compound & space group & method & result & measured \\
\hline
PbV2O6 & C2/m & r2SCAN+rVV10 & elastic tensor component C46 -9.0 GPa & - \\
Ag4Zn3Al & I4/mmm & r2SCAN & DOS(EF) 0.23 per eV per atom & - \\
La3Pd4Zn2 & C2/m & r2SCAN & absorptive part of the interband relative permittivity at 3 eV 13; absorptive part of the interband relative permittivity at 5 eV 6.0 & - \\
Cs2RbPdO2 & Pnnm & r2SCAN+rVV10 & DOS effective mass md* of the conduction band 11 m_0; NC (300 K) 9.7e+20 cm⁻³; E(next same-spin CB) − E(lowest CB) 0.00 eV; hole effective mass 7.1 m_0; hole density-of-states effective mass 9.1 m_0; effective DOS Nv (T = 300 K) 6.9e+20 cm⁻³ & - \\
C15 TiFe2 & Fd-3m & r2SCAN & site-projected magnetic moment of Ti -1.05 μB; site-projected magnetic moment of Fe 2.49 μB & TiFe2 (P63/mmc): ordered moment = 1.4 μB (for Fe, the largest, on the 6h site, at 4 K) \\
WCo2Pt & I-4m2 & r2SCAN & density of states at the Fermi energy including spin-orbit interaction 0.55 per eV per atom; SOC-corrected cohesive energy 5.55 eV per atom & - \\
TiGe2 & Cmcm & r2SCAN & absorptive part of the interband relative permittivity at 3 eV 24; absorptive part of the interband relative permittivity at 5 eV 16 & - \\
Fe2Ni & Pnma & r2SCAN & site-projected magnetic moment of Ni 0.79 μB & - \\
Ta4BP & P4/mcc & r2SCAN & average Bader volume per Ta atom 14.9 Å3; average Bader volume per B atom 11.3 Å3; average Bader volume per P atom 15.8 Å3 & - \\
CsGa3(SeO3)2F6 & P63mc & r2SCAN & average Bader volume per Cs atom 35.9 Å3; average Bader volume per Ga atom 6.6 Å3; average Bader volume per Se atom 16.4 Å3; average Bader volume per O atom 15.1 Å3; average Bader volume per F atom 14.0 Å3 & - \\
Ca2Ag5Au4 & Fmmm & r2SCAN & absorptive part of the interband relative permittivity at 0.5 eV 61; absorptive part of the interband relative permittivity at 0.75 eV 36; absorptive part of the interband relative permittivity at 1 eV 22; absorptive part of the interband relative permittivity at 1.25 eV 20; absorptive part of the interband relative permittivity at 1.5 eV 19; absorptive part of the interband relative permittivity at 2 eV 10 & - \\
TlCrAsO6 & C2 & r2SCAN shifted to the HSE06 gap & zero-frequency electronic refractive index 2.39; optical dielectric constant 5.73; RI at 589 nm 2.76; Δn (long-wavelength limit) 0.244; birefringence value (Δn) at λ = 589 nm 0.640; threshold energy for direct absorption of 1 per micrometer 1.95 eV & - \\